First-principles data

* orthorhombic TaAlO4 (Cmmm, no. 65), under biaxial strain of +2% in the (100) plane: PET-OMAD-S (machine-learned potential) volume per atom 11 Å^3/atom [experiment: unstrained TaAlO4 (C2/m): volume = 11.73 Å³/atom (diffraction)]
* orthorhombic AlGaInSb3 (Imm2, no. 44): PBEsol+D3(BJ) (remark: doubtful: it includes the strain energy of another functional's geometry) E_f 0.0 eV per atom